{"formula": "1T-CrTe2", "sg": "P-3m1", "xc": "PBE", "lattice parameter a [angstrom]": 3.830, "unit-cell edge length c [angstrom]": 6.210, "expt.": "a = 3.79, c = 6.1 Å (1T, quoted from earlier experiment)"}
{"formula": "Rh2S3 (dirhodium trisulfide)", "sg": "Pbcn", "xc": "SCAN", "volume per atom [Å^3/atom]": 15.7, "expt.": "volume = 15.54 Å³/atom (diffraction)"}
{"formula": "Cs2Cd3Te4", "sg": "Ibam", "xc": "vdW-DF2", "lattice parameter a [angstrom]": 7.074, "unit cell dimension b [angstrom]": 13.649, "unit-cell edge length c [angstrom]": 16.065, "expt.": "a = 6.667, b = 13.01, c = 15.39 Å (diffraction, on the paper's own axes)"}
{"formula": "OsGe2", "sg": "C2/m", "xc": "revPBE", "formation energy per atom [eV atom⁻¹]": -0.05}